1. ordered Sn₀.₅Si₀.₅C [P3m1, No. 156], -2.25% biaxial strain in the (0001) plane: GGA-PBEsol (remark: without LO-TO splitting) ω_max(Γ) 818 cm-1
2. ZrN [P63/mmc], -3% uniaxial strain along [1-100]: PW91 (remark: without LO-TO splitting) ω_max(Γ) 628 cm-1
3. ordered Sn₀.₁₂₅Ge₀.₁₂₅Si₀.₇₅ [R3m, No. 160], +3.6% biaxial strain in the (0001) plane, other dimensions held: GFN1-xTB (tight binding) (remark: without LO-TO splitting) ω_max(Γ) 404 cm-1
4. S₄SnZr, freestanding sheet, +3% uniaxial strain in its plane, at right angles to a shortest lattice vector, other dimensions held: GGA-PBEsol (remark: without LO-TO splitting) ω_max(Γ) 337 cm-1
5. tetragonal AgInS₂, -1% biaxial strain in the (110) plane: r²SCAN (remark: without LO-TO splitting) ω_max(Γ) 327 cm-1
6. α-GeTe, -1.5% biaxial strain in the (11-20) plane, other dimensions held: GGA-PBEsol (remark: without LO-TO splitting) ω_max(Γ) 117 cm-1 [observed: unstrained GeTe (rhombohedral, R3m): highest zone-centre phonon = 123 cm⁻¹ (A1 mode, Raman)]
7. CdCuS₂ [P4̄m2, No. 115]: PET-OMat-S (machine-learned potential) (remark: without LO-TO splitting) ω_max(Γ) 281 cm-1
8. w-BN, +2% biaxial strain in the (10-10) plane: GFN1-xTB (tight binding) (remark: without LO-TO splitting) ω_max(Γ) 1016 cm-1 [observed: unstrained BN (hexagonal, P63/mmc): highest zone-centre phonon = 1370 cm⁻¹ (Lorentz oscillator parameters from literature infrared data)]
9. Fe2PtNi5 [P4/mmm]: EAM (force field) (remark: without LO-TO splitting) ω_max(Γ) 301 cm-1
10. PtSeTe [P3m1, No. 156]: vdW-DF2 (remark: doubtful: it relaxed to a cell whose proportions differ from the given one's by over 8%; without LO-TO splitting) ω_max(Γ) 172 cm-1
11. NbO₄Y [P4̄m2, No. 115]: MACE-MPA-0 (machine-learned potential) (remark: without LO-TO splitting) ω_max(Γ) 630 cm-1 [observed: NbO4Y (M fergusonite (monoclinic), C2/c): highest zone-centre phonon = 832 cm⁻¹ (Raman-active modes only, Raman spectroscopy)]
12. CaO₆PbRu₂ [I4̄2m, No. 121]: MACE-MPA-0 (machine-learned potential) (remark: without LO-TO splitting) ω_max(Γ) 581 cm-1
13. zincblende Si₀.₅Ge₀.₅: Tersoff (force field) (remark: without LO-TO splitting) ω_max(Γ) 447 cm-1 [observed: Si0.5Ge0.5 (diamond-type random alloy, Fd-3m): highest zone-centre phonon = 490 cm⁻¹ (film, 300 K, Raman scattering)]
14. GeIrNi₃Si₃ [Pm, No. 6]: PET-OMat-S (machine-learned potential) (remark: without LO-TO splitting) ω_max(Γ) 404 cm-1
15. matlockite-type BrCaH, +2% biaxial strain in the (001) plane: SevenNet-l3i5+D3(BJ) (machine-learned potential) (remark: without LO-TO splitting) ω_max(Γ) 1151 cm-1
16. Al₃Hf₃V₂ [P6₃/mcm, No. 193]: MACE-MPA-0 (machine-learned potential) (remark: without LO-TO splitting) ω_max(Γ) 297 cm-1